Task: estimate the DFT (PBEsol) result for hexagonal Hg$_2$SbI (P-6m2) (0.5 GPa).
Answer: mean atomic volume 29 Å3/atom

Q: What does SevenNet-l3i5 (machine-learned potential) give for monoclinic In$_5$PAs$_4$ (Cm)?
A: The mean atomic volume is 29 Å3/atom.

Q: What does TPSS give for triclinic gallium tantalum oxide (GaTaO$_4$) (P1)?
A: The calculated direct band gap is 4.370 eV.

In experiments on unstrained Zn3P2O8 (C2/c), the volume is 12.80 Å³/atom (diffraction).
Task: estimate the DFT (PBE) result for Zn3P2O8 (C2/c) (-1.2% uniaxial strain along [001]).
Answer: mean atomic volume 14 Å3/atom

Task: estimate the r2SCAN meta-GGA result for tetragonal Cu$_3$PTe$_4$ (I-42m).
Answer: a-axis length 5.927 Å, unit-cell edge length c 11.65 Å, crystallographic density D$_x$ 5.938 g/cm³, ⟨d$_{NN}$⟩ 2.541 Å, distance from tellurium to the closest atom in its first coordination shell 2.530 Å and maximum distance from Te to its first-shell neighbors 2.582 Å

Task: estimate the DFT-LDA result for GaAl2P2Sb (P3m1).
Answer: compression modulus 73 GPa

Q: What does DFT (PBE) give for Ag11CuSn4 (Amm2) (+0.8% biaxial strain in the (001) plane)?
A: The electronic density of states near the Fermi level (within about 0.4 eV) is 0.275 states/eV per atom, the E(ε) − E(0) is 0.444 meV/atom and the mean in-plane normal stress in the tension-positive convention is 0.540 GPa.

Q: What does HSE06 hybrid DFT give for tetragonal Ge (P4$_3$2$_1$2) (-0.75% [110] uniaxial strain) (remark: doubtful: the k-points may have missed a band edge, or a crossing of bands)?
A: The calculated energy gap is 0.8 eV.